Task: estimate the PET-OMat-S (machine-learned potential) result for GaAl2BAs4 [R3m].
Answer: shear modulus (Hill average) 42.66 GPa, Young's modulus (Hill average) 106.6 GPa, elastic constant C11 126.3 GPa, elastic constant C12 41.81 GPa, elastic constant C13 35.84 GPa and elastic constant C33 161.4 GPa

Q: What does GGA-PBEsol give for Ta2NbSi2 [P4/mbm, #127]?
A: The lattice constant a is 6.679 Å, the lattice constant c is 3.479 Å, the density is 10.93 g/cm³ and the mean distance to the nearest neighbour is 2.528 Å.

Task: estimate the r²SCAN result for InGa2P3 [I-4m2, #119] ((001) in-plane biaxial strain of -2.4%).
Answer: energy relative to the unstrained cell 10.86 meV/atom and mean in-plane stress, positive in tension -3.348 GPa

Q: What does LDA give for HfNbC [R3m] (on the lattice of TiNbC)?
A: The density of states within about 0.2 eV of the Fermi level is 0.639 states/eV per atom and the mean Fermi velocity is 3.902 10⁵ m/s.

Task: estimate the evGW0@PBEsol result for AgNCO [Cmcm, #63].
Answer: calculated smallest direct gap 3.854 eV

Q: What does r²SCAN give for RuO2 [P42/mnm]?
A: The volume is 10.4 Å³ per atom.
As measured, RuO2 (P42/mnm) has a volume of 10.45 Å³/atom (diffraction).

Task: estimate the MACE-MPA-0+D3(BJ) (machine-learned potential) result for Sr2AuBiO6 [C2/m, #12] ((010) in-plane biaxial strain of +1.6%).
Answer: volume 15.6 Å³ per atom

Q: What does HSE give for Cu2Ga2Se3Te [C2]?
A: The lowest optical phonon at the zone centre (negative if imaginary) is 61.88 cm⁻¹.

Task: estimate the HSE result for Cu3Sn [I4/mmm].
Answer: volume 14.4 Å³ per atom
Experiment gives Cu3Sn (Cmcm) a volume of 14.29 Å³/atom (293 K, diffraction).

Task: estimate the HSE result for CsLiPdF6 [P312, #149].
Answer: calculated smallest direct gap 4.576 eV

Q: What does HSE give for BaCuZnAl [R3m, #160]?
A: The volume is 24.7 Å³ per atom.

Q: What does GGA-PBEsol give for FeCo3Mn4 [Im-3m, #229]?
A: The lowest optical phonon at the zone centre (negative if imaginary) is 175.7 cm⁻¹.

Task: estimate the HSE result for CaSnS2 [P4/nmm, #129] (relaxed from the Pmn2_1 phase).
Answer: formation energy -1.30 eV per atom

Q: What does HSE03 give for Pb3ZnSe2Te2 [R-3m, #166]?
A: The electron effective mass is 0.15 electron masses.

Task: estimate the GGA-PBEsol result for VMoIrRh [Pmmm, #47].
Answer: lowest optical phonon at the zone centre (negative if imaginary) 110.8 cm⁻¹, electron-phonon coupling constant λ 0.619 and electrons' mean free path at 300 K 5.657 nm

Task: estimate the LDA result for orpiment (As2S3) [P21/c] (remark: doubtful: it relaxed to a cell whose proportions differ from the given one's by over 8%).
Answer: lowest optical phonon at the zone centre (negative if imaginary) 31.09 cm⁻¹